Simulation summary

crystal	space group	system	theory	result	experiment
AgAuN4Te2	P-1	+1.5% uniaxial strain along [010]	optB88-vdW	V/N 27 Å3/atom	-
K2AgSbO4	I-4, tetragonal	-2% biaxial strain in the (001) plane	r²SCAN	V/N 18 Å3/atom	-
GaAl3As3Sb	Cm	-1.5% biaxial strain in the (100) plane	HSE06	a 13.69 Å; unit-cell parameter b 4.040 Å; unit-cell parameter c 6.999 Å; calculated density 4.329 g/cc; mean nearest-neighbour distance 2.465 Å; minimum first-shell distance around Al 2.444 Å	-
K2AuP	Cmcm	-	GGA-PBEsol	a 9.732 Å; unit-cell parameter b 7.373 Å; unit-cell parameter c 6.084 Å; calculated density 4.658 g/cc; mean nearest-neighbour distance 2.835 Å	a = 9.787, b = 7.395, c = 6.168 Å (diffraction, on the paper's own axes)